Calculated properties

## ScGe2InSeS4 (Cm, no. 8)
mTASK results
calculated band-gap energy: 0.43 eV

## InGaAl2Sb4 (C2/m)
HSE06 results
atomic volume: 24.6 Å³/atom

## Rb2NaTeH (P4/mmm, no. 123)
HSE06 results
atomic volume: 31.7 Å³/atom

## ordered Sr0.5Ca0.5Sb2 (P-1, no. 2), +0.5% (001) biaxial strain
r2SCAN results
remark: doubtful: two programs disagree under PBEsol
longest Ca–neighbour distance in the first coordination sphere: 4.199 Å

## ordered SnGe1.5Si0.5N4 (R3m, no. 160), [0001] axis strained uniaxially by -0.75%
PET-OMat-S (machine-learned potential) results
direction-averaged lattice contribution to the thermal conductivity at 300 K: 12.22 W m⁻¹ K⁻¹
300 K lattice thermal conductivity (LTC) transverse to the c axis: 11.47 W m⁻¹ K⁻¹
lattice thermal conductivity in the c direction at 300 K: 13.74 W m⁻¹ K⁻¹
Tr(κL)/3 at 300 K with zero isotopic mass variance: 12.74 W m⁻¹ K⁻¹

## InGa2Al3Sb6 (P3m1, no. 156), at a pressure of 2 GPa
LDA results
calculated band-gap energy: 0.22 eV

## CaLaCoCu (Amm2, no. 38)
AM05 results
atomic volume: 21.8 Å³/atom

## TiAlSb (P4/nmm, no. 129)
PBEsol results
remark: without LO-TO splitting
highest-frequency Γ mode without LO–TO splitting: 329 cm^-1

## MoWO5 (I4mm, no. 107)
optB88-vdW+U results
density of states within about 0.2 eV of the Fermi energy: 0.414 states/eV per atom

## NaH2N (P-42_1m, no. 113), -0.5% (001) biaxial strain
LDA results
lowest q = 0 optical phonon frequency ν_opt (minus sign if imaginary): 159.7 cm^-1

## Li3Zn (Fm-3m, no. 225)
HSE06 results
remark: doubtful: it includes the strain energy of another functional's geometry
formation energy: -0.08 eV atom⁻¹

## Ti3CN2 (I4/mmm, no. 139)
PBEsol results
elastic constant C33: 580.9 GPa
elastic constant C44: 191.5 GPa
Poisson's ratio νH in the Hill approximation: 0.210
polycrystalline longitudinal sound velocity: 10.26 km s⁻¹
transverse wave speed cT in a polycrystalline solid: 6.215 km s⁻¹
θD from elastic constants: 965.8 K

## Cs2Li2Cd2Se3S (C2)
r2SCAN+D3(BJ) results
me*: 0.24 m₀

## Mg2SiS4 (I-42m, no. 121)
HSE06 results
calculated minimum direct energy gap: 5.062 eV

## Cr2Mn3Al (P4/mmm, no. 123), at a pressure of 20 GPa
r2SCAN results
atomic volume: 10.5 Å³/atom

## full-Heusler TiNi2Sn
HSE06 results
atomic volume: 13.9 Å³/atom
experimental value: volume 14.11 Å³/atom (diffraction)

## CaZrSi2O7 (C2, no. 5)
LDA results
average ε∞: 3.399
polarization-averaged long-wavelength refractive index: 1.844
experimental value: refractive index 1.736 (gittinsite, at 589 nm)

## rhombohedral BaTiO3
PBEsol results
elastic constant C33: 253.1 GPa
elastic constant C44: 45.31 GPa
Poisson's ratio νH in the Hill approximation: 0.292
polycrystalline longitudinal sound velocity: 5.790 km s⁻¹
transverse wave speed cT in a polycrystalline solid: 3.136 km s⁻¹
θD from elastic constants: 446.7 K
experimental value: BaTiO3 (P4mm): Poisson's ratio 0.34 (296 K), longitudinal speed of sound 5.5 km/s (sample density 5.6 g/cm3), transverse speed of sound 3160 m/s (298 K, poled ceramic, constant D (piezoelectrically stiffened))

## PdAlSn (F-43m)
HSE06 results
bulk modulus: 107 GPa

## La3YCo4 (Imm2, no. 44)
MACE-MPA-0 (machine-learned potential) results
bulk modulus: 70 GPa

## CsLiSnBr6 (P312, no. 149)
r2SCAN+D3(BJ) results
formation energy: -1.46 eV atom⁻¹

## Cd3Zn2Se2Te3 (Imm2)
r2SCAN results
calculated minimum direct energy gap: 1.079 eV

## ZrNiCuAl (F-43m, no. 216)
PBEsol results
elastic constant C44: 62.76 GPa
Poisson's ratio νH in the Hill approximation: 0.350
polycrystalline longitudinal sound velocity: 5.655 km s⁻¹
transverse wave speed cT in a polycrystalline solid: 2.717 km s⁻¹
θD from elastic constants: 375.1 K

## WSSe (R3m, no. 160), at a pressure of 6 GPa
r2SCAN+D3(BJ) results
a-axis lattice constant: 3.190 Å
c: 17.90 Å
ρ: 9.312 g cm⁻³
⟨dNN⟩: 2.430 Å
distance from selenium to the closest atom in its first coordination shell: 2.508 Å
longest Se–neighbour distance in the first coordination sphere: 2.508 Å

## VTe2 (P-3m1), +3.6% shear strain between [1-100] and [0001]
LDA results
remark: doubtful
lowest q = 0 optical phonon frequency ν_opt (minus sign if imaginary): 109.3 cm^-1

## GaAlSb2 (P21/m)
PET-MAD-S 1.6+D3(BJ) (machine-learned potential) results
remark: without LO-TO splitting
highest-frequency Γ mode without LO–TO splitting: 349 cm^-1

## KLi6AsO6 (R-3m, no. 166)
AM05 results
atomic volume: 9.5 Å³/atom

## Sb2S2Se (R-3m, no. 166)
r2SCAN+D3(BJ) results
remark: doubtful
orientationally averaged effective hole mass (harmonic average): 0.846 m₀

## BeCdSe2 (P-4m2, no. 115)
r2SCAN results
formation energy: -0.77 eV atom⁻¹

## TaTiC (P31m, no. 157)
PBEsol results
atomic volume: 13.1 Å³/atom

## KAcPb2Se4 (I4/mmm, no. 139)
PBEsol results
remark: without LO-TO splitting
highest-frequency Γ mode without LO–TO splitting: 191 cm^-1

## ordered Cs0.5Rb0.5CaSb (P4mm, no. 99)
MACE-MPA-0 (machine-learned potential) results
atomic volume: 41.7 Å³/atom